crystal, symmetry, functional, V/N [Å³ per atom], measured
NaSbO3, Im-3, r2SCAN, 11.4, NaSbO3 (R-3): volume = 12.92 Å³/atom (diffraction)
IrAsP, No. 14, r2SCAN, 16.5, -
CsBaTe₂, No. 12, HSEsol, 48.5, -
BaSiO₃, No. 33, r2SCAN, 16.1, -
CsMnGaF₆, No. 74, r2SCAN+U, 16.1, -
NaEuPO4, P-3m1, r2SCAN, 13.1, -
K₃FeF₆, No. 14, r2SCAN+U, 16.5, -
Ta₆Co₇ μ phase, -, PBE, 13.7, -
LiHoS₂, No. 166, PBE, 20.3, -
La₂MgPtGe₂, No. 156, PBE, 24.4, -
BaIrPH, P4/nmm, r2SCAN, 19.1, -
MgFe2Cr3O8, R-3m, r2SCAN, 10.3, -
LiCrTaO₆, No. 113, r2SCAN, 10.6, -
CuPt₃O₆, No. 65, r2SCAN+rVV10, 11.1, -
VNiP, No. 62, r2SCAN, 11.5, -
K₂V₂HCl₅, No. 38, r2SCAN+rVV10, 22.5, -